{"formula": "In3GaPAs3", "sg": "R3m", "xc": "HSE06", "calculated minimum vertical band gap [eV]": 0.356}
{"formula": "Co3Ag2Cu", "sg": "C2/m", "xc": "PET-OMat-S (machine-learned potential)", "B0 [GPa]": 128}
{"formula": "NbRuPdCu", "sg": "Pmmm", "xc": "PBEsol", "E_f [eV/atom]": -0.22}
{"formula": "Eu2PdCuP2", "sg": "P-6m2", "xc": "MACE-MPA-0 (machine-learned potential)", "E_f [eV/atom]": -0.99}
{"formula": "HfZrTi2Ni4Ge4", "sg": "Pm", "case": "+3.38% shear strain between [010] and [001]", "xc": "HSE06", "calculated minimum vertical band gap [eV]": 0.696, "energy relative to the unstrained structure [meV atom⁻¹]": 5.197, "shear stress component [GPa]": 3.148}
{"formula": "Ga3In2P4Sb", "sg": "Cm", "xc": "PBEsol", "direction-averaged hole mass mh (harmonic mean) [mₑ]": 0.121}
{"formula": "Zn2SnSiAs2P2", "sg": "P1", "xc": "r2SCAN", "E_f [eV/atom]": -0.30}
{"formula": "Al6AsPS4", "sg": "C2/m", "case": "on the lattice of Sc6AsPS4", "xc": "HSE06", "calculated band gap Eg [eV]": 0.00}
{"formula": "Mg3CaO4", "sg": "Pmmm", "xc": "SCAN0", "calculated minimum vertical band gap [eV]": 6.963}
{"formula": "InBiTe2", "sg": "C2/m", "xc": "MACE-MPA-0 (machine-learned potential)", "E_f [eV/atom]": -0.18}
{"formula": "Ru3AlNi2", "sg": "P3m1", "xc": "LDA (VWN)", "calculated band gap Eg [eV]": 0.00}
{"formula": "IrSi2", "sg": "Cmce", "xc": "r2SCAN+SOC", "cell volume per atom [Å³ per atom]": 14.7}
{"formula": "Ag2Al", "sg": "Cmmm", "xc": "HSE06", "cell volume per atom [Å³ per atom]": 16.7}
{"formula": "CdZrF6", "sg": "Fm-3m", "case": "at 16 GPa", "xc": "PBEsol", "calculated band gap Eg [eV]": 5.95}
{"formula": "LuNbO4", "sg": "F-43m", "xc": "WC", "remark": "doubtful", "direction-averaged hole mass mh (harmonic mean) [mₑ]": 1.797}
{"formula": "ZrHf2W", "sg": "P4/mmm", "case": "on the lattice of ZrTi2W", "xc": "vdW-DF-cx", "mean density of states in a window of roughly ±0.2 eV centred on EF [states/eV per atom]": 1.309, "mean Fermi velocity ⟨vF⟩ [10⁵ m/s]": 4.362}
{"formula": "Sn2GeSi5", "sg": "P3m1", "xc": "PBEsol", "min. optical phonon freq. at Γ (imag. as negative) [cm^-1]": 44.77, "isotropic average of the lattice thermal conductivity tensor at 300 K [W/(m K)]": 30.64, "in-plane (⊥ c) lattice thermal conductivity at 300 K [W/(m K)]": 36.03, "lattice thermal conductivity κL along c at 300 K [W/(m K)]": 19.86, "average κL at 300 K (isotopically pure) [W/(m K)]": 33.99}
{"formula": "Lu2AsPO8", "sg": "I-4m2", "xc": "PBEsol", "longitudinal sound velocity vl (polycrystalline) [km/s]": 5.967, "isotropic aggregate VS [km/s]": 3.143, "Debye temperature from elastic wave velocities [K]": 455.9}
{"formula": "Sc5Co4Ni", "sg": "P4/mmm", "case": "+2.4% uniaxial strain along [100]", "xc": "PBEsol+SOC", "mean density of states in a window of roughly ±0.2 eV centred on EF [states/eV per atom]": 0.519, "largest local spin magnetic moment μ_spin [μ_B]": 0.567, "max. abs. orbital moment on a single atom [μ_B]": 0.031}
{"formula": "wurtzite ZnO", "sg": "P63mc", "case": "+0.5% uniaxial strain along [1-100]", "xc": "optB88-vdW", "remark": "without LO-TO splitting", "top zone-centre optical mode [cm^-1]": 548, "lab value": "ZnO (P63mc): highest zone-centre phonon 552 cm⁻¹ (the silent B1 mode, at 10 K, by inelastic neutron scattering, on a single crystal)"}
{"formula": "In2AlAsSb2", "sg": "P3m1", "case": "+2% biaxial strain in the (0001) plane", "xc": "r2SCAN", "εzz (z normal to the (0001) plane) [%]": -1.079}
{"formula": "ScGaAl2N4", "sg": "Pmm2", "case": "-1% biaxial strain in the (001) plane", "xc": "mBEEF", "energy relative to the unstrained structure [meV atom⁻¹]": 1.907, "average of the two in-plane principal stresses (tension taken as positive) [GPa]": -2.389}
{"formula": "SrLaIr2P2", "sg": "P-3m1", "xc": "r2SCAN", "calculated band gap Eg [eV]": 0.00}
{"formula": "HfTa2WC4", "sg": "Pmm2", "xc": "optB88-vdW", "calculated band gap Eg [eV]": 0.00}
{"formula": "SnPtS3Te", "sg": "P3m1", "xc": "PBEsol+SOC", "calculated band gap Eg [eV]": 0.00}
{"formula": "Ta2Al3", "sg": "C2/m", "case": "on the lattice of V2Al3", "xc": "HISS", "mean density of states in a window of roughly ±0.2 eV centred on EF [states/eV per atom]": 0.255}
{"formula": "Ti6PdPt", "sg": "Pm-3", "xc": "r2SCAN", "mean density of states in a window of roughly ±0.4 eV centred on EF [states/eV per atom]": 1.203, "highest phonon frequency at q = 0 for the cell used in the calculation [cm^-1]": 298.7, "E_mix (ref. Ti3Pt and Ti3Pd, both Pm-3n) [meV atom⁻¹]": 1.881}
{"formula": "SrAu5", "sg": "F-43m", "xc": "r2SCAN+SOC", "E_f [eV/atom]": -0.45}
{"formula": "KHI2", "sg": "I4/mcm", "xc": "PBEsol", "Debye temperature from elastic wave velocities [K]": 128.6}
{"formula": "BeCdSe2", "sg": "Pmn21", "xc": "BLYP", "remark": "doubtful", "direction-averaged hole mass mh (harmonic mean) [mₑ]": 0.815}
{"formula": "Ta6CSb", "sg": "R-3", "xc": "r2SCAN+rVV10", "calculated band gap Eg [eV]": 0.00}
{"formula": "ZrAuZn4", "sg": "P6/mmm", "case": "-0.8% biaxial strain in the (11-20) plane", "xc": "PET-MAD-S 1.6 (machine-learned potential)", "cell volume per atom [Å³ per atom]": 15.7}